Computed values

- UPt3 [P63/mmc], (0001) surface, 7.4 Å film: DFT (PBEsol) net magnetic moment μ 0.38 Bohr magnetons per atom
- As1 Cu1 K1 Rb1 [P2₁/m, no. 11], Ca on the Rb site, 1 of 8 replaced: vdW-DF2 (remark: doubtful: it includes the strain energy of another functional's geometry) substitution energy E_sub 0.81 eV
- Cu2 Rb1 S4 V1 [Ama2, no. 40], Te on the S site (next to 2 Cu and 1 V), 1 of 16 replaced: hybrid DFT (HSE06) calculated largest E_g near the Fermi energy 2.061 eV, calculated occupied-unoccupied gap 2.061 eV; vs lab value: undoped Cu2 Rb1 S4 V1 (Ama2): band gap 1.45 eV (optical measurement)
- 2H-TaS2 [P63/mmc], Hf substituting for Ta, 12.5% Hf: SCAN+rVV10 (remark: doubtful: the cells may differ in a second way, such as a distortion that only some of them made, so their differences needn't come from the stated change) DOS within ~0.4 eV of E_F 0.521 states/eV per atom
- MgAgInSe3 [Cm]: hybrid DFT (HSE06) E_f -0.83 eV per atom
- C6 Hf2 Nb3 Ti1(100) [C2/m, no. 12], film thickness 4.8 Å: DFT (PBEsol) E_surf 3.78 J m-2
- La2Rh2Au [Cmmm], neutral La vacancy, 25-atom cell, from the pure elements: PET-OMAD-S (machine-learned potential) energy of formation 4.15 eV
- Al1 Ga3 La3 [P1̄, no. 2], Sr on the La site (next to 4 Al and 7 Ga), 1 of 12 replaced: hybrid DFT (HSE06) substitution energy E_sub 0.71 eV
- Pd6 Sn1 Te2 [Cm, no. 8], Ti on the Sn site, 1 of 4 replaced: rev-vdW-DF2 (remark: doubtful: it includes the strain energy of another functional's geometry) substitution energy E_sub -1.16 eV
- chalcopyrite GaAlAs₂(110) [I4̄2d, no. 122], film thickness 10.0 Å: DFT-LDA calculated energy band gap 0.80 eV
- Te4 Ti5 [I4/m, no. 87], Ce on the Ti site (12-fold site), 1 of 15 replaced: DFT (r2SCAN) substitution energy E_sub 0.77 eV
- Ag4 In2 Zn1(100) [C2/m, no. 12], film thickness 17.4 Å: DFT (r2SCAN) (remark: doubtful) work function φ 3.99 eV
- rutile GeO2 [P42/mnm], Te substituting for O, 1 in 32: mBJ calculated largest E_g near the Fermi energy 1.563 eV, calculated occupied-unoccupied gap 1.563 eV; vs lab value: undoped GeO2 (rutile, P42/mnm): band gap 4.68 eV (10 K, optical absorption)
- Cu1 Ge2 Mg3 Sc3(101̄0) [P6̄2m, no. 189], film thickness 18.1 Å: DFT (r2SCAN) E_surf 1.31 J m-2
- In1 Ir2 Sc1 [Fm3̄m, no. 225], Sn on the In site, 1 of 8 replaced: DFT (r2SCAN) DOS within ~0.4 eV of E_F 0.446 states/eV per atom
- Cl2 Cs2 F4 Se1 [I4/m, no. 87], Br on the Cl site, 1 of 8 replaced: hybrid DFT (HSE06) calculated largest E_g near the Fermi energy 3.723 eV, calculated occupied-unoccupied gap 3.723 eV
- Mg3Cd3Zn2O8 [Amm2]: DFT (r2SCAN) lattice parameter a 3.144 Å, unit-cell edge length b 6.325 Å, cell parameter along the c axis 17.70 Å
- C1 P3 Se3 Y8 [R3̄m, no. 166], neutral C self-interstitial, 30-atom supercell: DFT (PBEsol) DOS within ~0.4 eV of E_F 0.425 states/eV per atom
- Mo1 Zn3(111) [Pm3̄m, no. 221], film thickness 8.8 Å: DFT (PBEsol) E_surf 2.04 J m-2
- LiRhS2 [P-3m1]: PET-OMat-S (machine-learned potential) B_0 74 GPa
- ZrTiNbSb [I4/mmm]: DFT (PBEsol) atomic volume 19.0 Å³ per atom
- clinopyroxene CaZnGe₂O₆(001) [C2/c, no. 15], film thickness 7.9 Å: PET-OMat-S (machine-learned potential) E_surf 0.69 J m-2
- ditellurium bromide [Pnma, no. 62], I on the Br site (site 2 of 2), 1 of 16 replaced: DD-r²SCANH calculated largest E_g near the Fermi energy 0.843 eV, calculated occupied-unoccupied gap 0.843 eV; vs lab value: undoped Te2Br (phase not stated): optical gap 0.6 eV (powder, diffuse reflectance)
- Hg8 S6 Se1 Te1 [Cm, no. 8]: r²SCAN+SOC (remark: doubtful: it includes the strain energy of another functional's geometry) E_f -0.24 eV per atom